barium lanthanum ruthenium oxide Ba2LaRuO6 in R-3, +1.5% biaxial strain in the (0001) plane by DFT-HSE06 (remark: not the ground state) -> lowest optical phonon at the zone centre (negative if imaginary) 70.63 cm⁻¹
calcium iridium gallium silicide CaIrGaSi in R3m, on the lattice of CaIrGaAl by DFT-PBEsol -> resistivity from phonons at 300 K (in the basal plane) 20.99 μΩ cm, resistivity from phonons at 300 K (along c) 49.32 μΩ cm, electron-phonon coupling constant λ 0.582, electrons' mean free path at 300 K 5.598 nm
c-boron phosphide by DFT-PBEsol (remark: without LO-TO splitting) -> top optical phonon 811 cm-1; vs measured: highest zone-centre phonon 794 cm⁻¹ (zinc blende, 300 K, Raman scattering)
BaRhO6I in P312, +6.75% shear strain between [11-20] and [0001] by SCAN+rVV10 -> energy relative to the unstrained cell 7.574 meV/atom, shear stress 2.220 GPa
Ba-Ag-Cu-Zn compound BaAgCuZn in R3m by AM05 -> volume 23.2 Å³/atom
Nb-Cu compound Nb3Cu2 in I4/mmm by r2SCAN+D3(BJ)-ATM -> volume 15.5 Å³/atom
calcium iridium carbide Ca3IrC4 in C2/m by MACE-MPA-0 (machine-learned potential) -> lowest optical phonon at the zone centre (negative if imaginary) 90.94 cm⁻¹
zinc molybdenum nitride ZnMoN2 in P6_3/mmc by DFT-PBEsol -> static permittivity 32.7